DFT results

RbCl (rubidium chloride) (space group Pm-3m, No. 221), +2.4% [110] uniaxial strain / RPBE / volume 35 Å³/atom [experiment: unstrained RbCl (Fm-3m): volume = 35.60 Å³/atom (diffraction)]
AsGa2InN2 (space group I-4m2, No. 119) / PBE+D3(BJ) / formation energy -0.1 eV/atom
Sc2InAlN4 (space group R3m) / PET-MAD-S 1.6 (machine-learned potential) / shear modulus (Hill average) 140.9 GPa / Young's modulus (Hill average) 346.7 GPa / elastic constant C11 419.7 GPa / elastic constant C12 132.7 GPa / elastic constant C13 92.97 GPa / elastic constant C33 451.2 GPa
AuCl4Tl (space group C2/m, No. 12) / rVV10 (remark: doubtful) / density of states within about 0.2 eV of the Fermi level 0.248 states/eV per atom
Al8MoTi3 (space group Imm2, No. 44), -3% [100] uniaxial strain / EAM (force field) / energy relative to the unstrained cell 1.966 meV/atom / uniaxial stress, positive in tension -1.265 GPa
Cu3In4 (space group I4/mmm, No. 139), +1.5% isotropic strain within the (100) plane / r²SCAN / density of states within about 0.2 eV of the Fermi level 0.354 states/eV per atom / energy relative to the unstrained cell 2.137 meV/atom / mean in-plane stress, positive in tension 1.104 GPa
MoS2 (molybdenum disulphide), sheet, biaxial in-plane strain ε = +2.4% / GGA-PBE / electron affinity 4.6 eV
3C-silicon carbide, +1% biaxial strain parallel to (001), zero out-of-plane strain / GW (G0W0 from PBE) / calculated smallest direct gap 5.565 eV [experiment: unstrained SiC (cubic, F-43m): smallest direct gap = 6.0 eV (300 K)]
InN5Sc4 (space group R-3m, No. 166) / MACE-MPA-0 (machine-learned potential) / formation energy -1.5 eV/atom
As3Ga4Sb (space group P-43m, No. 215) / GFN1-xTB (tight binding) / volume 25 Å³/atom
CuGe2O6V (space group C2/c, No. 15) / PBE+U / magnetic moment 0.0 μB/atom
CdZnSSe (space group Pmm2), +2.25% biaxial strain in the (100) plane / GGA-PBEsol (remark: doubtful: the result may have an error that comes from the set-up or the analysis) / lowest optical phonon at the zone centre (negative if imaginary) 56.85 cm⁻¹
K4BeP2 (space group R-3m) / PET-OMat-S (machine-learned potential) / formation energy -0.4 eV/atom
low quartz (silica), +1.5% isotropic strain within the (0001) plane / r²SCAN / electron effective mass 0.50 m_e [experiment: SiO2 (amorphous): electron mass = 0.5 m_e (film, tunnelling effective mass, thermally grown thin oxide, Fowler-Nordheim tunnelling)]
Te (space group Pm-3m), started as Pmma / rev-vdW-DF2 / density of states within about 0.4 eV of the Fermi level 0.604 states/eV per atom / energy relative to the Pm-3m structure -0.31 meV/atom
NbRu2Ta (space group P4/mmm, No. 123) / AM05 / formation energy -0.3 eV/atom
ScTe (scandium monotelluride) (space group Fm-3m, No. 225) / r2SCAN+SOC / density of states within about 0.2 eV of the Fermi level 0.751 states/eV per atom / mean Fermi velocity 5.599 10⁵ m/s
Hg7ZnSe3Te5 (space group R3m) / PET-OMAD-S (machine-learned potential) / elastic constant C44 11.20 GPa / Poisson's ratio (Hill average) 0.368 / longitudinal speed of sound in a polycrystal 2.827 km/s / transverse speed of sound in a polycrystal 1.293 km/s / elastic Debye temperature 137.3 K
rock-salt BaSe (space group Fm-3m) / GGA-PBEsol / mean electronic relative permittivity 5.492 / long-wavelength refractive index (mean over directions) 2.344 / birefringence (extraordinary less ordinary index) 0.000 [experiment: electronic permittivity = 4.97 (rock-salt), refractive index = 2.268 (B1, at 589 nm)]
MgZnSiGeO6 (space group R3), -0.5% uniaxial strain along [0001] / GGA-PBE / lattice constant a 4.915 Å / lattice constant c 13.83 Å / density 4.931 g/cm³ / mean distance to the nearest neighbour 1.864 Å / shortest distance from Ge to its first shell of neighbours 1.879 Å / longest distance from Ge to its first shell of neighbours 1.973 Å
CaF2-type nickel disilicide / GGA-PBEsol / volume 13 Å³/atom [experiment: volume = 13.17 Å³/atom (diffraction)]
monoclinic AlGaO3 / SevenNet-0 (machine-learned potential) / formation energy -2.5 eV/atom
KLaPdO3 (space group C2/m) / GGA-PBE / shortest distance from Pd to its first shell of neighbours 2.019 Å / longest distance from Pd to its first shell of neighbours 2.088 Å
chalcopyrite silver aluminum telluride, +0.75% isotropic strain within the (001) plane / SCAN / electron effective mass 0.12 m_e
AuCu2In2 (space group P3m1, No. 156) / PET-OMAD-S (machine-learned potential) / volume 18 Å³/atom
cooperite (platinum(II) sulfide), +2% biaxial strain parallel to (001), zero out-of-plane strain / HSE06@PBE (remark: doubtful: the step to a band edge, which was taken from another method's bands, may not hold here) / calculated smallest direct gap 1.557 eV [experiment: unstrained PtS (tetragonal, B17, P42/mmc): optical gap = 0.8 eV (polycrystal)]
Cr3Tl2Se6O18 (space group P1) / r²SCAN / largest spin moment on one atom 3.610 μB
N6W5Zr (space group P-31m, No. 162) / r²SCAN / density of states within about 0.4 eV of the Fermi level 0.414 states/eV per atom
NaLaZr2O6 (space group I-42m) / BLYP / calculated smallest direct gap 3.524 eV
CaPb2Sb2 (space group I4/mmm, No. 139), at 4 gigapascals / revPBE / density of states within about 0.2 eV of the Fermi level 0.436 states/eV per atom
Sr2HfZrO6 (space group P4/mmm), at 6 GPa / HSE06@PBE / calculated smallest direct gap 5.522 eV
CdCu2HfO4 (space group P-3m1, No. 164) / MACE-MPA-0 (machine-learned potential) / formation energy -1.6 eV/atom